Simulation summary

Within OFR2, SrPt3P (P4mm, No. 99) is found to have a DOS near EF (about ±0.2 eV) of 0.576 states/eV per atom.
C49 TiSi2 (Cmcm, No. 63) (-2% biaxial strain in the (100) plane) was studied in AM05, where its volume equals 13.4 Å3/atom. When unstrained TiSi2 (Fddd) is measured, the volume is 14.14 Å³/atom (diffraction).
Within PET-OMat-S (machine-learned potential), W2Co3Al (Cmmm, No. 65) (remark: without LO-TO splitting) is found to have an ω_max(Γ) of 420 cm⁻¹.
Mg2AuGaSe4 (I-42m) (at 2 GPa) was studied in GGA-PBEsol, where its volume equals 24.2 Å3/atom.
α-NaAlO2 was studied in GGA-PBEsol, where its average κL at 300 K equals 21.54 W/m-K, its phonon thermal conductivity κph in the plane normal to c at 300 K equals 26.39 W/m-K, its c-axis lattice thermal conductivity at 300 K equals 11.83 W/m-K and its directionally averaged lattice thermal conductivity at 300 K without isotope scattering equals 21.56 W/m-K.
Within evGW0@PBEsol, In2AlN3 (I-4m2, No. 119) (+1.5% biaxial strain in the (001) plane, other dimensions held) is found to have a calculated VBM–CBM gap of 1.08 eV.
Mg3HgO4 (P3m1) was studied in rMS-RPBEl, where its electron effective mass m* equals 0.27 m0.
Within PET-MAD-S 1.6 (machine-learned potential), InGa2PBi2 (P3m1, No. 156) is found to have a volume of 29.9 Å3/atom.
Sr2Ca2Zn2BiAs3 (Cm, No. 8) was studied in PET-OMat-S (machine-learned potential), where its E_form equals -0.90 eV atom⁻¹.
Fr2RbH3 (I4/mmm, No. 139) was studied in GGA-PBEsol, where its E_form equals -0.13 eV atom⁻¹.
CsSrH2F (P4/mmm) (+3% biaxial strain in the (001) plane) was studied in OFR2, where its volume equals 22.9 Å3/atom.
Ga3InNAs3 (Amm2, No. 38) was studied in GGA-PBEsol, where its frequency of the lowest Γ-point optical mode (negative values denote imaginary frequencies) equals 34.84 cm⁻¹.
TaNb3C2Sb2 (P3m1) was studied in HSE12+SOC, where its volume equals 15.6 Å3/atom.
Within LDA, GaAlNSb (P-4m2, No. 115) is found to have a calculated VBM–CBM gap of 0.00 eV.
Cs2MoOBr5 (I4mm) was studied in PBEsol+U (remark: doubtful), where its electron effective mass m* equals 3.89 m0.
Within rVV10, ordered Sn0.5Ge0.5Se0.75Te0.25 (Pm, No. 6) is found to have a frequency of the lowest Γ-point optical mode (negative values denote imaginary frequencies) of 24.65 cm⁻¹.
Within GGA-PBEsol, IrCu3 (I4/mmm, No. 139) is found to have a room-temperature resistivity of 17.6 μΩ cm.
HgCu2SiS2Se2 (Fmm2) was studied in B3PW91, where its calculated direct band gap equals 1.617 eV.
MoCo4 (I4/m, No. 87) was studied in GGA-PBEsol, where its volume equals 11.1 Å3/atom.
Within GGA-PBEsol, HfPdSi (C2/m) is found to have an E_form of -0.94 eV atom⁻¹.
Within TM, MgB2GeN4 (I-42m) is found to have a volume of 8.5 Å3/atom.
HfTiZr2N (Pmmm, No. 47) was studied in r2SCAN+SOC, where its calculated VBM–CBM gap equals 0.00 eV.
Within HSE, Nb2ZnC (P63/mmc, No. 194) (+1% biaxial strain in the (10-10) plane) is found to have a calculated VBM–CBM gap of 0.00 eV.
BeZnSTe (R3m, No. 160) (-0.8% uniaxial strain along [0001]) was studied in r²SCAN, where its lattice parameter along the a axis equals 3.914 angstrom, its unit-cell edge length c equals 19.25 angstrom, its ρ equals 4.567 g cm⁻³, its average nearest-neighbor distance equals 2.337 angstrom, its shortest Te nearest-neighbour distance equals 2.418 angstrom and its d_max from Te to its first coordination shell equals 2.532 angstrom.